DFT results

diamond cubic Si [Fd-3m] by SevenNet-l3i5 (machine-learned potential) -> V/N 20.4 Å^3/atom; vs measured: volume = 20.02 Å³/atom (diffraction)
MoO3 [Pna21] by DFT (LDA) -> V/N 12.9 Å^3/atom; vs measured: MoO3 (Pnma): volume = 12.68 Å³/atom (293 K, diffraction)
Ti5Al2C3 [R-3m, rhombohedral] by SevenNet-l3i5 (machine-learned potential) -> V/N 13.3 Å^3/atom
Na9Ga4 [Cmcm] by MACE-MPA-0 (machine-learned potential) -> V/N 26.6 Å^3/atom
Pb2SnSeTe2 [Cm, monoclinic] by MACE-MPA-0 (machine-learned potential) -> V/N 32.9 Å^3/atom
CuRhAl [Pmmm, orthorhombic] by DFT-PBEsol -> V/N 15.7 Å^3/atom
LaPt [Cmcm] by DFT-PBE -> V/N 25.7 Å^3/atom
AgCu5Sn2 [Amm2, orthorhombic] by DFT-PBEsol -> V/N 14.6 Å^3/atom
In3AsSb2 [I-4m2, tetragonal] by DFT-PBEsol -> V/N 32.4 Å^3/atom
α-cristobalite-type carbon dioxide [P41212, tetragonal], at 9 GPa by PET-OMAD-S+D3(BJ) (machine-learned potential) -> V/N 7.0 Å^3/atom; vs measured: CO2 (Pa-3) at ambient pressure: volume = 14.82 Å³/atom (150 K, diffraction)
Sr2ZrHfO6 [P4/mmm], at 8 GPa by DFT-r2SCAN -> V/N 13.5 Å^3/atom
phosphorus trichloride [P63, hexagonal] by rev-vdW-DF2 -> V/N 28.7 Å^3/atom
MgSnAs2 [R3m, rhombohedral], uniaxial [0001] strain of -1.5% by DFT-PBEsol -> V/N 27.9 Å^3/atom
ordered W0.25Mo0.75S1.5Se0.5 [Cm, monoclinic], ε_biax = +1.5% in the (100) plane by PBE+D3(BJ) -> V/N 18.4 Å^3/atom
TlGaTeSe [Amm2, orthorhombic] by DFT-PBEsol -> V/N 27.5 Å^3/atom
NaLiHgTe2 [P-4m2, tetragonal] by DFT-PBEsol -> V/N 30.1 Å^3/atom
ordered Cd0.6Hg0.2Zn0.2Se [Cm, monoclinic], Cm site ordering, fraction of unlike pairs = 67% by DFT-PBEsol -> V/N 27.0 Å^3/atom
In3GaTeSe3 [Cm], -1% uniaxial strain along [001] by PET-MAD-S 1.6+D3(BJ) (machine-learned potential) -> V/N 29.5 Å^3/atom
GeSi2N4 [Pm], -3% uniaxial strain along [010] by DFT-PBEsol -> V/N 10.9 Å^3/atom
ordered Mg2Si0.5Ge0.5 [P4/mmm, tetragonal] by DFT-r2SCAN -> V/N 21.3 Å^3/atom
β-silicon carbide, ε_biax = +3% in the (110) plane by PBEsol+D3(BJ) -> V/N 10.7 Å^3/atom; vs measured: unstrained SiC (F-43m): volume = 10.35 Å³/atom (diffraction)
ordered Mg0.5Zn0.5SiN2 [P21, monoclinic], uniaxial [001] strain of -4.5% by MACE-MPA-0 (machine-learned potential) -> V/N 10.5 Å^3/atom
ordered Mg0.25Zn0.75O [P3m1, trigonal], ε_biax = -1.5% in the (10-10) plane by DFT-PBEsol -> V/N 11.7 Å^3/atom
B2 CoFe [Pm-3m] by DFT-PBE -> V/N 11.5 Å^3/atom; vs measured: volume = 11.66 Å³/atom (diffraction)
NbPt2Si3 [Pmc21, orthorhombic] by PET-OMAD-S (machine-learned potential) -> V/N 15.1 Å^3/atom
rhombohedral Sb [R-3m], +1.5% biaxial strain in the (11-20) plane by PET-MAD-S 1.6 (machine-learned potential) -> V/N 32.4 Å^3/atom; vs measured: unstrained Sb (R-3m): volume = 29.96 Å³/atom (4 K, diffraction)
ScMg2TaO6 [Pmm2] by SevenNet-0 (machine-learned potential) -> V/N 15.2 Å^3/atom
Ba2MgIrO6 [Fm-3m, cubic] by MACE-MPA-0 (machine-learned potential) -> V/N 13.8 Å^3/atom
InGaNSb [R3m, rhombohedral] by DFT-PBEsol -> V/N 21.4 Å^3/atom
fcc cobalt by RPBE -> V/N 11.2 Å^3/atom; vs measured: volume = 11.13 Å³/atom (291 K, diffraction)
ordered Ta0.25Nb0.75N [R-3m, rhombohedral] by MACE-MPA-0 (machine-learned potential) -> V/N 11.0 Å^3/atom
ordered YSc0.5In0.5N2 [R3m, rhombohedral], ε_biax = +2.4% in the (11-20) plane by DFT-PBEsol -> V/N 13.5 Å^3/atom